First-principles data

Bi1 Co1 In1 Ni1 [Pmn21] | r²SCAN | length of lattice vector a: 3.977 angstrom | lattice constant b: 5.163 angstrom | cell length c: 6.973 angstrom | volumetric mass density: 10.24 g/cm³ | mean distance to the closest neighbouring atom: 2.578 angstrom | avg. distance from Bi to its 6 NNs: 2.657 angstrom
fergusonite LuNbO4 [C2/c] | MACE-MPA-0+D3(BJ) (machine-learned potential) | mean atomic volume: 12 Å³/atom
ordered Sn0.5Ge0.5S [Pmc21], superlattice with 1/1 periodicity | HSE06 | calculated band gap: 1.3 eV
ordered Sn0.5Si0.5O2 [I-4m2] | SevenNet-l3i5 (machine-learned potential) | mean atomic volume: 12 Å³/atom
Ag1 Co4 Ni1 [Amm2] | PET-OMat-S (machine-learned potential) | Hill shear modulus: 74.08 GPa | polycrystalline Young's modulus (Hill): 193.0 GPa | ν_VRH: 0.303 | polycrystalline longitudinal sound velocity: 5.315 km s⁻¹ | isotropic aggregate VS: 2.827 km s⁻¹ | Debye temperature derived from elastic moduli: 410.6 K
Al1 Cr2 Fe1 [Immm] | SevenNet-0 (machine-learned potential) | K0: 193 GPa
InGaP2 [Cmmm], 1 + 1 superlattice | r²SCAN (remark: doubtful) | average electron effective mass: 0.30 mₑ [lab value: InGaP2 (alloy, F-43m): electron mass 0.092 m_e (film, optically detected cyclotron resonance)]
YPtNiIn [P63mc] | HSE06 | calculated band gap: 0.0 eV
Pd2TeSeS2 [P21], 4 + 4 superlattice | PBEsol | formation energy from the elements: -0.3 eV atom⁻¹
Ba2 Cu3 Mg1 P2 Sb2 [Pm], superlattice with 2/2 periodicity | LDA | calculated band gap: 0.0 eV
rutile VO2 [P42/mnm] | LAK (remark: doubtful: it includes the strain energy of another functional's geometry) | formation energy from the elements: -2.7 eV atom⁻¹ [lab value: formation enthalpy -713 kJ/mol, or -2.46 eV/atom (tetragonal)]
Ba1 Ge2 [P-3m1] | WC | average DOS within approximately ±0.4 eV of the Fermi level: 0.193 states/eV per atom
reidite (ZrSiO4) [I41/a] | SCAN (remark: doubtful: it includes the strain energy of another functional's geometry) | formation energy from the elements: -3.4 eV atom⁻¹ [lab value: ZrSiO4 (phase not stated): formation enthalpy -2033 kJ/mol (298 K)]
Hf1 Te4 V1 [P-3m1], superlattice with 2/2 periodicity | LDA+SOC | total magnetic moment per atom: 0.2 μB per atom
As1 Au1 Ba2 [Fm-3m] | RPA@r²SCAN | formation energy from the elements: -1.1 eV atom⁻¹
S1 Sb2 Se2, two-dimensional crystal, bilayer, one layer rotated by 180°, Se directly above Se | optB88-vdW | electron affinity (EA): 5.1 eV
ordered AlSb0.5As0.5 [P-421m], superlattice with 2/2 periodicity | r²SCAN+D4 | optical absorption threshold at 10 per micron: 2.674 eV | power reflection coefficient at 589 nm: 31.31 % | n(589 nm): 3.540 | imaginary refractive index (589 nm): 0.052 | n(193 nm): 1.212 | imaginary refractive index (193 nm): 2.417
Ag1 Au1 Mg4 Ni1 Rh1 [R-3m], superlattice with 2/2 periodicity | r²SCAN | volumetric mass density: 7.371 g/cm³ | mean distance to the closest neighbouring atom: 2.677 angstrom | length of lattice vector a: 4.463 angstrom | cell length c: 44.17 angstrom | avg. distance from Au to its 14 NNs: 2.957 angstrom | avg. distance from Ni to its 14 NNs: 2.893 angstrom
Ge1 Hg1 Sb2 [I-42d] | PBEsol | mean atomic volume: 31 Å³/atom
Al2 Br1 Cl1 S1 Se1 [Pm], superlattice with 1/1 periodicity | rev-vdW-DF2 | Hill shear modulus: 13.68 GPa | polycrystalline Young's modulus (Hill): 34.86 GPa | optical transition energy (median): 6.912 eV | ν_VRH: 0.274
ordered SnCdSe0.5S0.5Te [Pm] | HSE06 | average DOS within approximately ±0.4 eV of the Fermi level: 0.140 states/eV per atom
ordered Hf0.5Ti0.5GeO4 [P2/c], superlattice with 2/2 periodicity | r²SCAN | optical absorption threshold at 10 per micron: 3.169 eV | power reflection coefficient at 589 nm: 16.40 % | n(589 nm): 2.361 | imaginary refractive index (589 nm): 0.000 | n(193 nm): 2.314 | imaginary refractive index (193 nm): 1.065
Co2 Ta1 Ti1 [Pmmm], superlattice with 3/3 periodicity | PBEsol (remark: doubtful) | volumetric mass density: 10.84 g/cm³ | mean distance to the closest neighbouring atom: 2.535 angstrom | length of lattice vector a: 2.909 angstrom | lattice constant b: 4.259 angstrom | cell length c: 12.86 angstrom | avg. distance from Ti to its 8 NNs: 2.548 angstrom
Sb [I41/amd] | LDA | calculated band gap: 0.0 eV [lab value: Sb (amorphous): band gap 0.1 eV]
ordered Sc0.5In0.5N [P-421m], superlattice with 2/2 periodicity | GAM | optical transition energy (median): 5.291 eV
TiNbIr2SiGe [P-6m2], 2 + 2 superlattice | MS-PBEl | calculated band gap: 0.0 eV
Hf2 Ir3 [I4/mmm] | r²SCAN | formation energy from the elements: -0.8 eV atom⁻¹
Cs1 Pd1 Se2 Tl1 [Imm2] | PBEsol | mean atomic volume: 29 Å³/atom
In1 Nb1 O4 [P21212] | WC (remark: doubtful: it includes the strain energy of another functional's geometry) | formation energy from the elements: -2.3 eV atom⁻¹
Nb1 Ti1 [P-6m2], superlattice with 1/1 periodicity | MS-B86bl | average DOS within approximately ±0.4 eV of the Fermi level: 1.335 states/eV per atom
Co1 Cr2 [Fd-3m] | r²SCAN | formation energy from the elements: 0.6 eV atom⁻¹
ordered ZrTaPt2Si0.5Ge1.5 [P1], superlattice with 2/2 periodicity | r²SCAN | average DOS within approximately ±0.4 eV of the Fermi level: 0.462 states/eV per atom